Computed values

Crystal & Symmetry & System & Theory & Remark & Result & lab value \\
\hline
manganese diantimonide & No. 140 & - & HISS & - & lowest optical phonon at the zone centre (negative if imaginary) 16.98 cm⁻¹ & - \\
yttrium rhodium hydride YRhH₆ & No. 166 & - & PBEsol & - & formation energy -0.46 eV/atom & - \\
intermetallic Ti₅Pb & No. 65 & - & r2SCAN & - & density of states within about 0.2 eV of the Fermi level 1.131 states/eV per atom & - \\
zinc monoxide & No. 216 & uniaxially strained by -0.8% along [110] & DD-RSH-CAM & - & calculated band gap 3.75 eV & unstrained ZnO (zinc blende, F-43m): band gap = 3.27 eV \\
intermetallic AgAl & No. 67 & - & HSE06 & doubtful & density of states within about 0.2 eV of the Fermi level 0.219 states/eV per atom & - \\
NbNi2 & I4/mmm & - & MACE-MPA-0 (machine-learned potential) & - & formation energy -0.26 eV/atom & - \\
Pt2 Se5 Te1 Ti1 & No. 8 & in the unit cell of ZrPt₂Se₅Te & r2SCAN+D3(BJ) & - & calculated smallest direct gap 0.381 eV & - \\
lanthanum yttrium vanadium oxide LaYV₂O₈ & No. 119 & - & HSE06 & doubtful: it includes the strain energy of another functional's geometry & energy of mixing from YVO4 and LaVO4 in the I41/amd structure 17.25 meV/atom & - \\
ordered RbIBr₀.₅Cl₀.₅ & No. 2 & superlattice with a 2 + 2 repeat & r2SCAN+D3(BJ) & - & mean electronic relative permittivity 3.161; long-wavelength refractive index (mean over directions) 1.778 & - \\
lead metaantimonate & No. 12 & - & PBEsol & - & bulk modulus 88 GPa & - \\
3R-WS2 & R3m & at 6 GPa & rev-vdW-DF2 & - & change in volume -8.543 % & - \\
PbTe & P63/mmc & +2.4% biaxial strain in the (11-20) plane, other dimensions held & MACE-MPA-0 (machine-learned potential) & without LO-TO splitting & highest zone-center phonon frequency 96 cm-1 & unstrained PbTe (Fm-3m): highest zone-centre phonon = 31.7 cm⁻¹ (a transverse optical mode, at 300 K) \\
intermetallic CoGa₂Al₆ & No. 189 & - & SCAN & - & formation energy -0.19 eV/atom & - \\
calcium copper oxide CaCuO₂ & No. 123 & -1.6% equibiaxial strain in (110) & PBEsol & - & density of states within about 0.2 eV of the Fermi level 0.174 states/eV per atom; mean Fermi velocity 6.710 10⁵ m/s; Drude plasma energy (mean over directions) 4.418 eV; resistivity times mean free path, ρλ (mean over directions) 17.82 10⁻¹⁶ Ω m²; energy relative to the unstrained cell 5.148 meV/atom; mean in-plane stress, positive in tension -4.640 GPa & - \\
tetradymite-type Bi₂Te₂Se & No. 166 & uniaxially strained by +3% along [11̄00] & rVV10 & without LO-TO splitting & highest zone-center phonon frequency 138 cm-1 & Bi2Te2Se (R-3m): highest zone-centre phonon = 155 cm⁻¹ (at 10 K, by Raman scattering, on a single crystal) \\
As1 Br4 Fr2 I1 & No. 107 & - & HSE06 & - & lowest optical phonon at the zone centre (negative if imaginary) 26.59 cm⁻¹ & - \\
cesium magnesium antimonide CsMgSb & No. 129 & - & PBEsol & - & hole mass (harmonic mean over directions) 0.487 m_e; shear modulus (Hill average) 12.50 GPa; Young's modulus (Hill average) 30.89 GPa; elastic constant C11 47.27 GPa; elastic constant C12 6.43 GPa & - \\
silicon(IV) selenide & No. 122 & - & HSE06+D3(BJ) & - & calculated smallest direct gap 3.043 eV & - \\
indium(II) sulfide & No. 58 & +1% biaxial strain in (100), no Poisson relaxation & RS-DDH & - & calculated smallest direct gap 2.428 eV & unstrained InS (orthorhombic, Pnnm): smallest direct gap = 2.58 eV (single crystal, 10 K, optical absorption) \\
VBiO5 & C2/c & - & HISS & - & volume 15.5 Å³/atom & - \\
Cs3 Sb1 Te3 & No. 160 & - & PBEsol & - & lattice constant a 11.91 Å; lattice constant c 7.711 Å; density 4.747 g/cm³; mean distance to the nearest neighbour 3.193 Å & - \\
calcium manganese oxide CaMn₃O₆ & No. 146 & - & PBEsol & - & bulk modulus 146 GPa & - \\
titanium(IV) oxide & No. 33 & uniaxially strained by +2% along [010] & r2SCAN & without LO-TO splitting & highest zone-center phonon frequency 1008 cm-1 & unstrained TiO2 (rutile, P42/mnm): highest zone-centre phonon = 826 cm⁻¹ (Raman) \\
intermetallic Ta₅W₂ & No. 166 & - & PET-OMAD-S (machine-learned potential) & - & shear modulus (Hill average) 42.12 GPa; Young's modulus (Hill average) 118.1 GPa; elastic constant C11 255.0 GPa; elastic constant C12 176.0 GPa; elastic constant C13 166.6 GPa; elastic constant C33 271.8 GPa & - \\